First-principles data

## Na$_{3}$CuC$_{4}$ (#166)
r²SCAN results
atomic volume: 18.0 Å^3/atom

## lithium iron(III) oxide (#227)
r²SCAN+U results
atomic volume: 9.1 Å^3/atom

## V$_{2}$O$_{3}$(OH) (#26)
r²SCAN+U+rVV10 results
net spin moment: 0.43 μ_B/atom

## Th$_{2}$Ni$_{2}$In (#127)
PBEsol results
net spin moment: 0.00 μ_B/atom

## RbKPd (#69)
r²SCAN results
ρ$_{calc}$: 3.51 g/cm^3
E$_{coh}$: 1.75 eV/atom

## NaCuFe2S4 (Cm)
r²SCAN+rVV10 results
largest site-resolved magnetic moment: 3.33 Bohr magnetons
net magnetization: 0.00 T
E(lowest non-FM order) − E(FM): -441.1 meV per magnetic atom

## HfTaFe4 (F-43m), double counting: fixed, kelvin: 600
PBEsol+DMFT at 600 K with a fixed double counting, paramagnetic results
DMFT-calculated electronic gap of the paramagnet: 0.0 eV
effective mass enhancement from dynamical mean-field theory: 2.0
Sommerfeld coefficient γ per formula unit from DMFT: 59.2 mJ/(mol K²)
largest long-time local moment (z component, paramagnetic DMFT): 0.8 Bohr magnetons
highest DMFT-calculated instantaneous local moment along the quantization axis: 1.99 Bohr magnetons

## TaOsAs (#216)
PBE results
heat of formation: -0.24 eV/atom

## NiCr2SiO6 (P-1)
PBEsol results
ρ$_{calc}$: 4.88 g/cm^3

## Mn$_{4}$C (#221)
r²SCAN results
G: 93.9 GPa
Young's modulus (Y): 215 GPa

## Tl3NbTe4 (I-43m)
r²SCAN+rVV10 results
heat of formation: -0.38 eV/atom

## Sr$_{2}$SbI (#141)
r²SCAN+rVV10 results
heat of formation: -1.57 eV/atom

## K2C2 (I41/acd)
r²SCAN results
net spin moment: 0.00 μ_B/atom

## BaIn$_{2}$As$_{2}$ (#194)
r²SCAN+rVV10 results
atomic volume: 29.9 Å^3/atom

## FeRhO$_{3}$ (#194)
PBE+U results
ρ$_{calc}$: 6.25 g/cm^3

## KAuTe2 (P4/mbm)
r²SCAN results
net spin moment: 0.00 μ_B/atom

## Sr$_{2}$Mg(BO$_{3}$)$_{2}$ (#12)
PBE results
atomic volume: 11.7 Å^3/atom
experimental value: volume = 11.35 Å³/atom (113 K, diffraction)

## PdAlS$_{2}$ (#11)
r²SCAN results
computed bandgap: 0.00 eV

## rubidium magnesium fluoride (#148)
r²SCANh results
heat of formation: -3.48 eV/atom

## Li$_{5}$Ni$_{2}$N$_{3}$ (#12)
r²SCAN results
atomic volume: 12.2 Å^3/atom

## SrBi$_{2}$O$_{6}$ (#162)
r²SCANh results
computed min. direct gap: 2.86 eV
computed band gap including spin-orbit coupling: 2.70 eV
ρ$_{calc}$: 7.01 g/cm^3
energy relative to the most stable decomposition products: 27 meV/atom
experimental value: optical gap = 2.0 eV (diffuse reflectance)

## NaPo (#194)
HSE06 results
computed bandgap: 0.09 eV

## TlCN (#160)
r²SCAN+rVV10 results
ρ$_{calc}$: 6.57 g/cm^3
energy relative to the most stable decomposition products: 385 meV/atom
E$_{coh}$: 4.58 eV/atom
experimental value: TlCN (CsCl type, Pm-3m): density = 5.96 g/cm³

## Cs2NaAu3As2 (R-3m)
r²SCAN+rVV10 results
compression modulus: 26 GPa